{"formula": "Nb2CN", "sg": "P4/nmm", "case": "+1.5% uniaxial strain along [001]", "xc": "PET-MAD-S 1.6 (machine-learned potential)", "average volume per atom [Å3/atom]": 11.2}
{"formula": "HfTiBN", "sg": "R3m", "case": "+1% biaxial strain in the (0001) plane, other dimensions held", "xc": "DFT-PBE", "calculated band gap E_g [eV]": 0.00}
{"formula": "TiSn₂Si₃O₁₂", "sg": "P2", "case": "(100) biaxial strain, ε = +1%", "xc": "rigid-ion Morse (force field)", "average volume per atom [Å3/atom]": 16.6}
{"formula": "B2 LaMg", "sg": "Pm-3m", "case": "+1% biaxial strain in the (110) plane, other dimensions held", "xc": "DFT-PBE", "lowest q = 0 optical phonon frequency ν_opt (minus sign if imaginary) [1/cm]": 185.0}
{"formula": "MgS", "sg": "R3m", "xc": "DFT-PBEsol", "average volume per atom [Å3/atom]": 22.6, "measured": "MgS (Fm-3m): volume = 17.61 Å³/atom (diffraction)"}
{"formula": "6H-SiC", "sg": "P6₃mc", "case": "(0001) biaxial strain, ε = -1%", "xc": "Tersoff (force field)", "strain energy E_s [meV atom⁻¹]": 3.913, "average in-plane normal stress (+ tensile, − compressive) [GPa]": -6.162}
{"formula": "TaCrN2", "sg": "P-6", "xc": "PBE+rVV10L", "magnetization M [μB per atom]": 0.29}
{"formula": "PrAu₂Al₂", "sg": "P4/nmm", "case": "(110) biaxial strain, ε = -1.5%", "xc": "SevenNet-l3i5 (machine-learned potential)", "strain energy E_s [meV atom⁻¹]": 2.626, "average in-plane normal stress (+ tensile, − compressive) [GPa]": -1.322}
{"formula": "PtMoS4", "sg": "Imma", "xc": "DFT-PBE", "calculated band gap E_g [eV]": 0.00}
{"formula": "SnNb₂Te₆", "case": "isolated sheet", "xc": "DFT-PBE", "workfunction [eV]": 4.66}
{"formula": "HfO2", "sg": "Pca21", "case": "-1% uniaxial strain along [100]", "xc": "DFT-PBEsol", "hole effective mass m_h* harmonically averaged over directions [m₀]": 1.871, "strain energy E_s [meV atom⁻¹]": 1.245, "σ_uniaxial (tensile > 0) [GPa]": -3.426}
{"formula": "ordered Sc₀.₇₅Ga₀.₂₅N", "sg": "R3̄m", "xc": "DFT-PBE", "K_0 [GPa]": 200}
{"formula": "In₂GaAl₃N₆", "sg": "Cm", "xc": "DFT-PBEsol", "calculated band gap E_g [eV]": 1.64}
{"formula": "Ba₄ScSbTa₂O₁₂", "sg": "P4/mmm", "xc": "DFT-PBEsol", "average volume per atom [Å3/atom]": 14.3}
{"formula": "Ag3Cu3Sn2", "sg": "Pmm2", "case": "+2% biaxial strain in the (001) plane", "xc": "MACE-MPA-0 (machine-learned potential)", "strain energy E_s [meV atom⁻¹]": 3.595, "average in-plane normal stress (+ tensile, − compressive) [GPa]": 1.679}
{"formula": "Co2RuNi", "sg": "Cmmm", "xc": "DFT-PBEsol", "E_form [eV atom⁻¹]": 0.14}
{"formula": "ordered Hg₀.₆Zn₀.₄Se₀.₄Te₀.₆", "sg": "R3m", "xc": "DFT (LDA)", "remark": "doubtful: it includes the strain energy of another functional's geometry", "E_form [eV atom⁻¹]": -0.24}
{"formula": "Hf5CO4", "sg": "R-3m", "xc": "MACE-MPA-0 (machine-learned potential)", "average volume per atom [Å3/atom]": 11.8}
{"formula": "ordered Cd₀.₂Hg₀.₂Zn₀.₆Te", "sg": "Cm", "case": "under uniaxial strain of +1% in the [001] direction", "xc": "DFT-PBEsol", "a [angstrom]": 22.84, "lattice parameter b [angstrom]": 4.386, "lattice parameter c [angstrom]": 6.321, "ρ [g/cm³]": 6.261, "average nearest-neighbour interatomic distance [angstrom]": 2.667, "min. Hg–1NN distance [angstrom]": 2.806}
{"formula": "TaVO₅", "sg": "Cmcm", "xc": "DFT (r2SCAN)", "average volume per atom [Å3/atom]": 15.9, "measured": "TaVO5 (Pnma): volume = 16.19 Å³/atom (diffraction)"}
{"formula": "NaCl-type NaBr", "case": "under 6 GPa pressure", "xc": "DFT-PBE", "average volume per atom [Å3/atom]": 22.8, "measured": "NaBr (Fm-3m) at ambient pressure: volume = 26.64 Å³/atom (diffraction)"}
{"formula": "ZrTiSe4", "sg": "Pmmn", "xc": "PBEsol+U+D3(BJ)-ATM", "remark": "doubtful: it relaxed to a cell whose proportions differ from the given one's by over 8%", "calculated band gap E_g [eV]": 0.19}
{"formula": "zircon-type GdVO₄", "case": "ε_biax = +2% in the (110) plane, all other strains zero", "xc": "LAK", "electron effective mass [m₀]": 1.17}
{"formula": "AlBAs₂", "sg": "Cm", "case": "(001) biaxial strain, ε = +0.5%", "xc": "DFT-PBEsol", "a [angstrom]": 14.73, "lattice parameter b [angstrom]": 3.459, "lattice parameter c [angstrom]": 10.73, "ρ [g/cm³]": 4.119, "average nearest-neighbour interatomic distance [angstrom]": 2.146, "min. As–1NN distance [angstrom]": 1.963}
{"formula": "CoPt", "sg": "Pm3̄m", "xc": "DFT (r2SCAN)", "average volume per atom [Å3/atom]": 13.8, "measured": "CoPt (P4/mmm): volume = 13.34 Å³/atom (diffraction)"}
{"formula": "Cs₂LuAgI₆", "sg": "Fm3̄m", "xc": "PBE0@PBE", "calculated band gap E_g [eV]": 3.94}
{"formula": "GeTe", "sg": "P6₃/mmc", "xc": "rVV10", "remark": "doubtful", "D(E) averaged from about 0.4 eV below to about 0.4 eV above E_F [states/eV per atom]": 0.151}
{"formula": "MgCd₂Zn₃O₆", "sg": "Cm", "case": "under uniaxial strain of +3% in the [001] direction", "xc": "MACE-MPA-0 (machine-learned potential)", "strain energy E_s [meV atom⁻¹]": 3.029, "σ_uniaxial (tensile > 0) [GPa]": 2.417}
{"formula": "cubic perovskite LaFeO₃", "case": "under 6 GPa pressure", "xc": "WC", "D(E) averaged from about 0.2 eV below to about 0.2 eV above E_F [states/eV per atom]": 0.489, "spin polarization P close to the Fermi level [%]": -64.32}
{"formula": "β-Si₃N₄", "case": "initial structure: P63/m", "xc": "DFT-PBEsol", "calculated band gap E_g [eV]": 4.11, "measured": "Si3N4 (amorphous): band gap = 5.0 eV (approximate value)"}
{"formula": "In₅AlN₆", "sg": "P4̄m2", "case": "(001) biaxial strain, ε = +0.75%", "xc": "DFT-PBEsol", "strain energy E_s [meV atom⁻¹]": 0.637, "average in-plane normal stress (+ tensile, − compressive) [GPa]": 1.084}
{"formula": "ordered Hg₀.₆₂₅Zn₀.₃₇₅S₀.₈₇₅Se₀.₁₂₅", "sg": "P3m1", "xc": "Stillinger-Weber (force field)", "average volume per atom [Å3/atom]": 23.4}